Computed values

Within SOGGA, AgLiSb₂O₄ in Pm is found to have a calculated E_gap of 2.02 eV.

the (101) SnIr₂Sc₃ surface in P4/mmm (9.0 Å thick layer) was studied in HSE06, where its calculated E_gap equals 0.00 eV.

the (112̄0) Pb₂STe surface in R3m (6.4 Å thick layer) was studied in PBEsol, where its calculated E_gap equals 0.95 eV.

Within HSE03, the (001) surface of AlSiP3 in Pnma (12.1 Å film) is found to have a calculated E_gap of 0.83 eV.

Within HISS+SOC, MoVTaC₂ in R3m is found to have a calculated E_gap of 0.00 eV.

A 2D sheet of PtSn₄S₈Se₂ in Cm (2 ML) was studied in HSE06+D3(BJ), where its calculated E_gap equals 2.00 eV.

Within HSE06, the (110) Al₂IrRu₃Ta₂ surface in P4mm (4.3 Å thick layer) is found to have a calculated E_gap of 0.00 eV.

Within r2SCAN+SOC, Zn₄Zr₅Mg in P4/mmm is found to have a calculated E_gap of 0.00 eV.

Within HSE06, AlW₃Mo₂ in Cm is found to have a calculated E_gap of 0.00 eV.

Within r2SCAN+SOC, the (110) Al₅Ir₄Nb surface in P4/mmm (8.4 Å thick layer) is found to have a calculated E_gap of 0.00 eV.

Within PBEsol, the (100) surface of Cd3Zn2Se2Te3 in Imm2 (4.3 Å film) is found to have a calculated E_gap of 1.66 eV.

Within HSE06, the (101̄0) Pd₇Rh₂ surface in P3̄1m (8.2 Å thick layer) is found to have a calculated E_gap of 0.00 eV.

Within LDA, the (001) WNb₂ surface in I4/mmm (9.7 Å thick layer) is found to have a calculated E_gap of 0.00 eV.

Within TPSS, CaZrO3 in I4/mcm is found to have a calculated E_gap of 3.94 eV.

Within HSE06, the (0001) Cu₃Pd₃Pt surface in R3̄ (8.7 Å thick layer) is found to have a calculated E_gap of 0.00 eV.

A (100) film of Hf5C4N (about 11 Å thick ({310} on the underlying cubic axes), with B for the outermost C) was studied in r2SCAN, where its calculated E_gap equals 0.00 eV.

Within HSE06, the (101̄0) NiMoAs surface in P6̄2m (20.6 Å thick layer) is found to have a calculated E_gap of 0.00 eV.

Within PBE0, ZnAg₂GeSe₄ in Fmm2 is found to have a calculated E_gap of 1.49 eV.

Within HSE06, the (110) In₂MgSr₃ surface in P4/mmm (5.7 Å thick layer) is found to have a calculated E_gap of 0.00 eV.

Within HSE06, C14 TiCr2 in P63/mmc is found to have a calculated E_gap of 0.00 eV.

Within HSE06, Cd₃S₂Te in P3m1 is found to have a calculated E_gap of 0.75 eV.

2H-SnS₂ was studied in PBEsol+D3(BJ), where its calculated E_gap equals 1.34 eV. Experimentally, it has an optical gap of 2.29 eV (300 K, piezoreflectance).

A sheet of ZrTi3Te8 in R-3m (2 layers) was studied in r2SCAN, where its calculated E_gap equals 0.00 eV.

The (100) surface of Cs2CuAuCl2Br4 in I4/mmm (7.5 Å film) was studied in HSE06, where its calculated E_gap equals 1.93 eV.